At the AM05+SOC level, NaLiRaSnSe4 (I-4, #82) (uniaxial [001] strain of +3.6%) shows a calculated min. direct gap of 1.955 eV.
According to GGA-PBEsol, Fr2NbOF5 (I4mm) (-4.5% uniaxial strain along [100], other dimensions held) has a calculated min. direct gap of 4.481 eV.
At the HSE level, NaTaO3 (sodium tantalum oxide) (R-3, #148) shows a calculated min. direct gap of 6.354 eV. As measured, NaTaO3 (perovskite, Pnma) has a band gap of 4.0 eV (powder, solid-state synthesis at 850 °C).
At the HSE level, Cu2ZnSnSe3Te (Cm, #8) (-2.4% isotropic strain within the (001) plane) (remark: doubtful) shows a calculated min. direct gap of 0.609 eV.
According to mBJ, MgZn2O3 (P3m1, #156) (+4.5% isotropic strain within the (0001) plane) has a calculated min. direct gap of 2.966 eV. Measurements on MgZn2O3 (alloy, P63mc) find a band gap of 3.99 eV (film, optical transmission).
At the DD-RSH-CAM level, MgSc2Te4 (R-3m, #166) shows a calculated min. direct gap of 2.710 eV.
At the LDA+SOC level, KAgTe (P63/mmc) shows a calculated min. direct gap of 0.153 eV.
At the AM05 level, PbCd2SeTe2 (Cm, #8) shows a calculated min. direct gap of 1.460 eV.
At the DD-RSH-CAM level, CdS (cadmium(II) sulfide) (R3m, #160) shows a calculated min. direct gap of 2.700 eV. Experimentally, CdS (wurtzite, P63mc) has a band gap of 2.45 eV.
According to HSE, Li3NbO4 (lithium orthoniobate) (I4/mmm, #139) has a calculated min. direct gap of 2.729 eV.
According to B1WC, BaSr2Bi2 (P-3m1, #164) has a calculated min. direct gap of 1.072 eV.
According to MGGAC, LT-zirconium molybdate (uniaxial [010] strain of +2%, laterally clamped) has a calculated min. direct gap of 4.009 eV.
At the r2SCAN0 level, ferroelectric LiNbO3 (R3c) shows a calculated min. direct gap of 6.183 eV. In experiments on LiNbO3 (R3c), the smallest direct gap is 3.9 eV (single crystal, 298 K, direct transition).
At the BLYP level, Ba3Mg3AsP2H3 (R3, #146) shows a calculated min. direct gap of 2.290 eV.
According to r²SCAN, CdAlSbSe (R3m, #160) (biaxially strained by -3.6% in the (0001) plane, cell otherwise fixed) has a calculated min. direct gap of 0.914 eV.
According to revM11, SnO2 (Pa-3) (on the lattice of PbO2) has a calculated min. direct gap of 6.101 eV. In the lab, unstrained SnO2 (tetragonal, P42/mnm) shows a band gap of 3.54 eV (300 K).
According to DD-r2SCANH+SOC, Pb3Ga3Ge2SbO14 (P321, #150) has a calculated min. direct gap of 4.752 eV.
According to r²SCAN, Be2Sn2P3As (C2) (-1.2% biaxial strain in the (001) plane) has a calculated min. direct gap of 1.260 eV.
According to HSE, CsLi2As (R-3m, #166) has a calculated min. direct gap of 1.202 eV.
According to HSE, orthorhombic zinc monoarsenide (at a pressure of 16 GPa) (remark: doubtful) has a calculated min. direct gap of 1.851 eV.
According to HSE, BaCaZnAs2 (Cmc2_1, #36) has a calculated min. direct gap of 1.264 eV.
At the HSE level, HgZnS2 (Pna21) (+2% biaxial strain in the (001) plane) shows a calculated min. direct gap of 1.681 eV, a total energy per atom referenced to zero strain of 6.843 meV per atom and an avg. in-plane stress (+ = tension) of 2.367 GPa.
According to HSE, ordered Sn0.125Si0.875 (Amm2, #38) has a calculated min. direct gap of 0.844 eV.
At the BEEF-vdW level, SnGe3Se4 (P3m1) (remark: doubtful: it relaxed to a cell whose proportions differ from the given one's by over 8%) shows a calculated min. direct gap of 1.098 eV.
At the vdW-DF2 level, bulk Janus 3R-MoSSe shows a calculated min. direct gap of 1.568 eV.
At the DFT-LDA level, ordered Mg0.2Cd0.8Se (R3m, #160) (-1.2% isotropic strain within the (0001) plane) shows a calculated min. direct gap of 0.604 eV.
At the r²SCAN level, chalcopyrite-type zinc tin antimonide (uniaxial [110] strain of -3%) (remark: doubtful: the gap is so narrow that the bands may be crossed or inverted) shows a calculated min. direct gap of 0.033 eV. In the lab, unstrained ZnSnSb2 (chalcopyrite, I-42d) shows a band gap of 0.4 eV (298 K).
At the HSE level, NaBaSeF (P4/nmm) (on the lattice of NaBaTeF) shows a calculated min. direct gap of 3.167 eV.
According to GGA-PBEsol, CaHfN2 (I-42d, #122) has a calculated min. direct gap of 2.637 eV.
At the HSE level, RbH2I (Pmmn, #59) (in the unit cell of CsH2I) shows a calculated min. direct gap of 5.301 eV.
At the HSE06+D3(BJ) level, HfZrSnSe6 (P312, #149) (-1.5% isotropic strain within the (0001) plane) shows a calculated min. direct gap of 0.692 eV, an avg. in-plane stress (+ = tension) of -2.267 GPa and a total energy per atom referenced to zero strain of 5.339 meV per atom.
According to optPBE-vdW, LiNbO2 (lithium niobite) (P6_3/mmc, #194) (uniaxial [11-20] strain of +3%) has a calculated min. direct gap of 1.337 eV.